Ir2Si in Fm-3m, No. 225; MS-B86bl; DOS within ~0.2 eV of E_F: 0.818 states/eV per atom; average electron speed at the Fermi level: 6.713 10⁵ m/s
NaBeSb in P-6m2; AM05; volume per atom: 23.7 Å³/atom; vs experimental value: NaBeSb (P63/mmc): volume = 23.10 Å³/atom (diffraction)
ZnCd3As4O14 in C2; HSE06; Γ-point frequency of the computational cell's topmost phonon branch: 967.5 1/cm
Ba2NiCd in R3m, No. 160; r2SCAN; mass per unit volume: 4.693 g/cm3; average nearest-neighbour interatomic distance: 3.045 Å; lattice constant a: 4.618 Å; length of lattice vector c: 25.62 Å; average Cd-site bond length (3 nearest neighbors): 2.666 Å
ZnCdHgSe2Te in Cm, No. 8; LDA; volume per atom: 27.5 Å³/atom
Ni2CuIn in P4/mmm; SCAN (remark: doubtful); average electron speed at the Fermi level: 4.068 10⁵ m/s
Sc2In3GaN6 in C2/m, No. 12; LDA; harmonic average of the effective mass of holes over crystal directions: 0.594 m0
In2Ga2AsSb3 in P-4m2; PBEsol (remark: without LO-TO splitting); maximum zone-center phonon frequency (no LO-TO splitting): 216 1/cm